Simulation summary

ordered Mg₀.₅Zn₀.₅VF₅ (space group C2, #5) / MACE-MPA-0 (machine-learned potential) / mean atomic volume 13.1 Å3/atom
WC-type NbN (space group P-6m2), (11-20) surface, 7.3 Å film / PBEsol / specific surface energy 3.21 J/m²
rhombohedral LaAlO3 (space group R-3c), neutral O vacancy, 40-atom cell / r2SCAN / calculated largest spacing between adjacent energy levels near the Fermi level 2.456 eV / calculated occupied-unoccupied gap 1.821 eV [measured: undoped LaAlO3 (R-3c): band gap 5.6 eV (single crystal, optical measurement)]
Al₃Rh₂Ir(0 0 1) slab (space group C2/m, #12), t_film = 12.6 Å / PBEsol / calculated band-gap energy 0.00 eV